Calculated properties

LAK run on RaCaScPO6 (F-43m) finished: volume per atom = 11.9 Å³ per atom
HSE06+D3(BJ) run on VReSe4 (Cm), at 2 GPa finished: volume per atom = 18.1 Å³ per atom
rVV10 run on monoclinic C₈H₁₈N₂O₄ (C2/m), under an applied pressure of 3 GPa finished: volume per atom = 7.1 Å³ per atom [experiment: C8H18N2O4 (C2/m) at ambient pressure: volume = 8.38 Å³/atom (298 K, diffraction)]
rigid-ion Morse (force field) run on tetragonal SrSnO₃, under an applied pressure of 3 GPa finished: volume per atom = 13.1 Å³ per atom [experiment: SrSnO3 (Pnma) at ambient pressure: volume = 13.07 Å³/atom (diffraction)]
SevenNet-l3i5 (machine-learned potential) run on monoclinic Nb₂Ni₂Zn₃ (C2/m), +2% strain applied along the [010] axis finished: volume per atom = 14.4 Å³ per atom
r2SCAN run on Hg2Mg5S4Se3 (R3m), +1.5% biaxial strain in the (11-20) plane finished: volume per atom = 25.5 Å³ per atom
MACE-MPA-0 (machine-learned potential) run on TaNbCo3Al3 (P4mm), -1% biaxial strain in the (001) plane finished: volume per atom = 13.9 Å³ per atom
PET-MAD-S 1.6+D3(BJ) (machine-learned potential) run on triclinic C₁₇H₁₅NO₄ (P1), ε_biax = -1% in the (001) plane finished: volume per atom = 9.3 Å³ per atom [experiment: unstrained C17H15NO4 (P1): volume = 10.02 Å³/atom (293 K, diffraction)]
HISS run on orthorhombic Pb₂Sn₂SeS₃ (Cmmm), +0.5% strain applied along the [001] axis finished: volume per atom = 26.0 Å³ per atom
PBEsol run on V2Cr2Al5 (Immm), +2% biaxial strain in the (001) plane finished: volume per atom = 14.2 Å³ per atom
OFR2 run on tetragonal TaAu₅ (P4/mmm) finished: volume per atom = 17.1 Å³ per atom
HSE06 run on monoclinic Hf₂Ti₄NiSb (Pm) finished: volume per atom = 17.6 Å³ per atom